Computed values

GGA-PBE predicts that YAl₂Ge₂ (yttrium aluminum germanide) (#164) has an atomic volume of 21.1 A^3/atom. When YAl2Ge2 (P-3m1) is measured, the volume is 20.52 Å³/atom (diffraction).
MACE-MPA-0 (machine-learned potential) predicts that the Mn-Fe-Co compound MnFe₄Co₃ (#35) (ε_biax = +0.75% in the (001) plane) has an atomic volume of 11.7 A^3/atom.
HSE predicts that ordered Ti₀.₅Zr₀.₅O₂ (#65) has a theoretical E_g of 3.63 eV. In experiments on Ti0.5Zr0.5O2 (alloy, Pbcn), the band gap is 3.65 eV (diffuse reflectance at room temperature).
GGA-PBEsol predicts that AlC₄SiW₆ (#187) (-1% [11̄00] uniaxial strain) has a DOS within ~0.4 eV of E_F of 0.614 states/eV per atom, a strain energy per atom of 1.201 meV per atom and a uniaxial stress σ (positive in tension) of -2.936 GPa.
GGA-PBEsol gives K6MnO4 (P63mc) a ΔH_f of -1.19 eV atom⁻¹.
DFT-LDA predicts that ordered ZnS₀.₅Se₀.₅ (#156) (ε_biax = +2% in the (0001) plane) has a strain energy per atom of 7.512 meV per atom and an average of the two in-plane principal stresses (tension taken as positive) of 2.901 GPa.
GGA-PBE gives Zr₂TiNiSi₄ (zirconium titanium nickel silicide) (#6) an atomic volume of 15.6 A^3/atom.
GGA-PBE predicts that Al₃As₂Sb (#156) (ε_biax = -4.5% in the (112̄0) plane) has an ε_⊥ (normal to the (112̄0) plane) of 3.244 %.